Calculated properties

When Ta2NbN3 (Imm2) (-1.2% biaxial strain in the (001) plane) is calculated with MACE-MPA-0 (machine-learned potential), the energy relative to the unstrained cell is 4.568 meV/atom and the mean in-plane stress, positive in tension is -5.579 GPa.

We ran PET-OMat-S (machine-learned potential) on ordered In0.5Ga0.5P0.75As0.25 (Cm) (on the lattice of In2Ga2P3Sb) (remark: without LO-TO splitting) and found that its top optical phonon is 309 cm⁻¹.

We ran PBEsol+D3(BJ) on Rb3Au3Sb2 (R-3m) and found that its mean electron mass is 0.14 electron masses.

When Pd8Ge3Si (Pmm2) is calculated with WC, the density of states within about 0.4 eV of the Fermi level is 0.462 states/eV per atom.

When Cu3FeSi4 (R3) (at 2.5 GPa) is calculated with DFT-PBE, the change in volume is -1.693 %.

We ran DFT-PBE on TaReMo2P4 (Pmm2) and found that its density of states within about 0.2 eV of the Fermi level is 0.376 states/eV per atom.

When MgTa2O6 (P4_2/mnm) is calculated with DFT-PBE (remark: doubtful: the k-points may have missed a band edge, or a crossing of bands), the mean electron mass is 1.33 electron masses.

When GeZrO4 (P-4m2) is calculated with SevenNet-0 (machine-learned potential), the volume is 11.1 Å³ per atom. Experiment gives GeZrO4 (I41/a) a volume of 10.41 Å³/atom (diffraction).

We ran DFT-PBEsol on PbB2SiO6 (R-3) (remark: doubtful) and found that its hole mass (harmonic mean over directions) is 1.469 m_e.

We ran DFT-PBE on PbNdZnTaO6 (F-43m) (at 5 GPa) and found that its largest spin moment on one atom is 2.974 μB.

When a two-dimensional (2D) nanosheet of ordered Hf0.5Zr0.5S2 is calculated with DFT-PBE, the electron affinity is 5.20 eV.

When Ti4Nb4C5 (Cm) is calculated with PET-OMat-S (machine-learned potential), the energy of formation is -0.67 eV per atom.

When Si3ZrO8 (Cmmm) is calculated with SevenNet-l3i5 (machine-learned potential), the volume is 9.7 Å³ per atom.

We ran PET-OMAD-S (machine-learned potential) on WSe3 (P2_1/c) and found that its volume is 22.1 Å³ per atom.

When Ag3Cu3Sn2 (Pmm2) (+1% biaxial strain in the (001) plane) is calculated with DFT-PBEsol (remark: doubtful), the energy relative to the unstrained cell is 0.852 meV/atom.

We ran vdW-DF2 on MoSeTe (P-6m2) and found that its volume is 27.1 Å³ per atom.